InS (indium sulfide) (C2/m, #12), ε_biax = +1% in the (001) plane
functional: PBE+D3(BJ)
maximum distance from In to its first-shell neighbors: 2.794 Å
strain along the (001) plane normal: -2.021 %

In2BN3 (Cmc21, #36)
functional: PET-OMat-S+D3(BJ) (machine-learned potential)
V/N: 11.4 Å3/atom

NbMnB4 (Pmmm)
functional: DFT-LDA
electronic density of states near the Fermi level (within about 0.4 eV): 0.410 states/eV per atom
max. atomic spin moment m_s: 1.796 μ_B

trigonal Te, ε_biax = -3% in the (0001) plane
functional: PBE+D3(BJ)
remark: without LO-TO splitting
top zone-centre optical mode: 122 cm^-1
measured: unstrained Te (crystalline tellurium, P3121): highest zone-centre phonon 142 cm⁻¹ (Raman scattering)